compound, space group, system, theory, remark, formation energy [eV per atom], experiment
monoclinic Ca3Sn2PbHg3O6Cl6, "Cm, No. 8", -, MACE-MPA-0 (machine-learned potential), -, -1.6, -
rhombohedral In2Ga2S3Se3, "R3, No. 146", -, WC, doubtful: it includes the strain energy of another functional's geometry, -0.5, -
rhombohedral SrTl2O2, "R-3m, No. 166", "freestanding sheet, 1L nanosheet", rVV10, -, -1.6, -
cubic MnSnNi6, "Fm-3m, No. 225", -, LDA, doubtful: it includes the strain energy of another functional's geometry, -0.1, -
triclinic NbVO5, "P-1, No. 2", -, LDA, doubtful: it includes the strain energy of another functional's geometry, -2.8, -
orthorhombic VMoIr10, "Imm2, No. 44", -, r2SCAN, -, -0.3, -
rhombohedral CoPt2Ni, "R-3m, No. 166", -, HSE06, doubtful: it includes the strain energy of another functional's geometry, -0.4, -
trigonal Al3BN2P2, "P3m1, No. 156", -, vdW-DF-cx, doubtful: it includes the strain energy of another functional's geometry, -0.8, -
CdGePAs, Cc, -, N12, doubtful: it includes the strain energy of another functional's geometry, -0.1, -
tetragonal Ag3Sn, "I4/mmm, No. 139", -, r2SCAN, -, 0.0, "Ag3Sn (Pmmn): formation enthalpy = -18.8 kJ/mol, or -0.0486 eV per atom (extrapolated from measurements at 327 to 427 K, at 298 K, by electromotive force measurements)"
cubic Pb3CdS4, "Pm-3m, No. 221", -, PET-MAD-S 1.6 (machine-learned potential), -, -0.7, -
TaWS2Se2, Cm, -, LDA, doubtful: it includes the strain energy of another functional's geometry, -0.9, -